We ran DFT (r2SCAN) on CoFe₂ (space group I4/mmm) and found that its formation energy is -0.17 eV per atom.
When Ba₇Sr₆HgO₂₈ (space group P-1) is calculated with DFT (r2SCAN), the shear modulus is 35 GPa and the Young's modulus is 91 GPa.
We ran r2SCAN+rVV10 on InSe (space group Pnnm) and found that its calculated band gap is 0.96 eV. In the lab, InSe (layered bulk crystal, polytype not specified, R3m) shows a band gap of 1.35 eV (optical transmission).
We ran hybrid DFT (HSE06) on CuHgBe2InTe5 (space group C2221) and found that its calculated band gap is 1.51 eV.
We ran DFT (r2SCAN) on Ca as a dilute alloying solute in Au₁₇Ag₉Ca (space group Imm2) (remark: with the Ca on Ag) and found that its heat of solution of the dopant is -1.77 eV, its heat of solution of the dopant at saturation is 0.70 eV, its change of volume by one atom of the dopant is 7.7 Å³ and its binding energy of the dopant with a vacancy is 0.29 eV.
When lithium molybdate (space group I-42d) is calculated with r2SCAN+U, the shear modulus is 23 GPa and the Young's modulus is 60 GPa.
When a (112)-oriented surface of ordered MgSn₀.₅Si₀.₅N₂ (space group I-42m) is calculated with DFT (r2SCAN) (remark: may be polar), the surface energy is 2.56 J/m².
When Al₂₁CuS₃₂ (space group P-4m2) is calculated with r2SCAN+rVV10, the magnetic moment is 0.00 μB per atom.